- Hg$_{4}$BiS$_{2}$Cl$_{5}$ (P2$_{1}$, monoclinic): HSE06 computed largest spacing between adjacent energy levels near the Fermi level 3.301 eV, computed gap between the highest occupied and lowest unoccupied levels 3.301 eV; vs lab value: band gap = 2.52 eV (powder, diffuse reflectance)
- HgAsP (R3m, rhombohedral): HISS computed largest spacing between adjacent energy levels near the Fermi level 1.239 eV, computed gap between the highest occupied and lowest unoccupied levels 1.239 eV